Simulation summary

r2SCAN+U predicts that Cs3Na2Mn2F9 [I4/mmm] has a G of 22 GPa and a modulus of elasticity in tension of 58 GPa.
DD-r2SCANH with spin-orbit coupling predicts that Sr(CF4)6(PF6)2 [R-3] has a calculated band gap of 15.5 eV.
r2SCAN with independent particles and HSE06's gap, at 589 nm predicts that SnNbO3F [P21/c] (gap: HSE06, wavelength: 589, thickness: 500) has a real part of the refractive index at 589 nm (provided the direct gap exceeds the photon energy) of 2.33 and a birefringence at 589 nm (if below the direct band gap) of 0.176.
Experiment gives CoTe2 (Pnnm) a band gap of 0 eV (a metal, no gap). r2SCAN+DMFT at 600 K with a fixed double counting, paramagnetic gives CoTe₂ (cobalt ditelluride) [Pbca, No. 61] (double counting: fixed, bands: r2scan, kelvin: 600) a gap in the paramagnetic DMFT spectral function of 0.0 eV, a maximum persistent local magnetic moment along one axis in the paramagnetic state (DMFT) of 0.61 Bohr magnetons and a maximum DMFT instantaneous local moment √⟨m_z²⟩ of 1.44 Bohr magnetons.
r2SCAN meta-GGA gives ZnGa₂SiN₄ [Pc, No. 7] a volume per atom of 11 Å3/atom.
r2SCAN meta-GGA gives ZrFeSb [F4̄3m, No. 216] a G of 71 GPa and a modulus of elasticity in tension of 176 GPa.
HSE06 hybrid DFT predicts that ThSiO4 [I41/amd] has a calculated smallest direct gap of 7.00 eV.
QSGW with the vertex gives C₂OF₆ [C2, No. 5] a fundamental gap from vertex-corrected quasiparticle self-consistent GW of 15.08 eV and a vertex-corrected QSGW direct band gap of 15.10 eV.
r2SCAN meta-GGA gives Ag₄RuO₅ [P1̄, No. 2] an E_f of -0.4 eV atom⁻¹.
r2SCAN+rVV10 predicts that ZnAl₂TiS₆ [Cm, No. 8] (non-spin-polarized) has a density of 3.24 g cm⁻³ and an energy of cohesion of 4.54 eV atom⁻¹.
r2SCAN meta-GGA predicts that Ta₂Mo₂C₃ [P4/nmm, No. 129] has a G of 177.3 GPa and a modulus of elasticity in tension of 449 GPa.
In experiments on AuBr (P42/ncm), the volume is 28.02 Å³/atom (diffraction). r2SCAN+rVV10 predicts that AuBr [P42/ncm] (no spin) has a volume per atom of 27 Å3/atom.
r2SCAN+U predicts that Co₂VO₄ [Cm, No. 8] has a bulk modulus K of 174 GPa.
r2SCAN+rVV10 predicts that AgBi2SbO6 [R3] has a net magnetization of 0.0 Bohr magnetons per atom.
r2SCAN+rVV10 predicts that InSnSiN₃ [P2₁, No. 4] has a density of 5.89 g cm⁻³, a decomposition energy (negative if stable) of 97 meV per atom and an energy of cohesion of 4.70 eV atom⁻¹.
r2SCAN meta-GGA gives a (110)-oriented Cu₂NbSbO₆ surface [C2/m, No. 12] a surface energy γ of 0.7 J m⁻².